MACE-MPA-0 (machine-learned potential) gives the lanthanum iron gallium oxide LaFeGa2O6 (I-42m) a V/N of 11.3 Å^3/atom.
LDA gives ZrSSe (P3m1) a V/N of 22.2 Å^3/atom.
PBEsol predicts that the calcium chromium nickel oxide Ca2CrNiO6 (P4/mmm) has a V/N of 10.2 Å^3/atom.
PBE gives the potassium niobium bismuth oxide K2NbBiO6 (Fm-3m) a V/N of 14.3 Å^3/atom.
EAM (force field) gives the Ti-Mo compound TiMo (Cmmm) (-1.6% uniaxial strain along [010]) (remark: doubtful: it relaxed to a cell whose proportions differ from the given one's by over 8%) a V/N of 16.4 Å^3/atom.
PBEsol predicts that D019 V3Sn (P63/mmc) (at 4 GPa) has a V/N of 14.6 Å^3/atom. Measurements on V3Sn (P63/mmc) at ambient pressure find a volume of 15.99 Å³/atom (diffraction).
PBE gives the Ni-Cu-Al compound NiCu2Al (F-43m) a V/N of 12.2 Å^3/atom.
SCAN gives Si3C2Ge (P3m1) (at 6 GPa) a V/N of 12.5 Å^3/atom.
vdW-DF-cx gives AlB2-type ScZn2 (at 3 GPa) a V/N of 16.1 Å^3/atom.
Stillinger-Weber (force field) predicts that Cd4TeSSe2 (P3m1) (+1.5% biaxial strain in the (0001) plane) has a V/N of 29.0 Å^3/atom.
LDA gives Zn7S4Se3 (R3m) (R3m order with 29% unlike pairs) a V/N of 20.0 Å^3/atom.
PBE+D3 predicts that LaOCl (P4/nmm) has a V/N of 19.5 Å^3/atom. In the lab, it shows a volume of 19.47 Å³/atom (293 K, diffraction).
PBE predicts that the manganese iron silicide Mn3FeSi4 (R3) (+1% uniaxial strain along [0001]) has a V/N of 11.4 Å^3/atom.
GFN1-xTB (tight binding) gives Al4NPAs2 (R3m) a V/N of 19.2 Å^3/atom.
PBE predicts that delta-Ni5Ga3 has a V/N of 12.0 Å^3/atom. Measurements on it find a volume of 11.92 Å³/atom (diffraction).
PET-OMAD-S (machine-learned potential) gives the Pd-In compound PdIn (Pm-3m) a V/N of 17.1 Å^3/atom.
PET-OMAD-S (machine-learned potential) gives PdNi3GeSi3 (Pm) (+1% biaxial strain in the (100) plane) a V/N of 13.0 Å^3/atom.
vdW-DF-cx predicts that La3Si2N3O4 (Immm) has a V/N of 11.8 Å^3/atom.
LDA predicts that the Na-Au compound Na3Au (Fm-3m) has a V/N of 21.6 Å^3/atom.
PET-OMAD-S (machine-learned potential) predicts that cubic perovskite KMgF3 (+3.6% biaxial strain in the (001) plane) has a V/N of 13.4 Å^3/atom. Experiment gives unstrained KMgF3 (Pm-3m) a volume of 12.70 Å³/atom (diffraction).
SevenNet-0 (machine-learned potential) predicts that the Sn-Ga compound Sn5Ga3 (R-3m) (remark: doubtful: it relaxed to a cell whose proportions differ from the given one's by over 8%) has a V/N of 25.3 Å^3/atom.
PBE predicts that the magnesium hafnium tantalum oxide MgHfTa2O8 (C2) has a V/N of 11.3 Å^3/atom.
PBEsol gives YScSi2O7 (C2) (-0.8% biaxial strain in the (100) plane) a V/N of 12.0 Å^3/atom.
MACE-MPA-0 (machine-learned potential) predicts that ferroelectric LiNbO3 (R3c) (started as R3c) has a V/N of 11.2 Å^3/atom. In the lab, LiNbO3 (R3c) shows a volume of 10.63 Å³/atom (293 K, diffraction).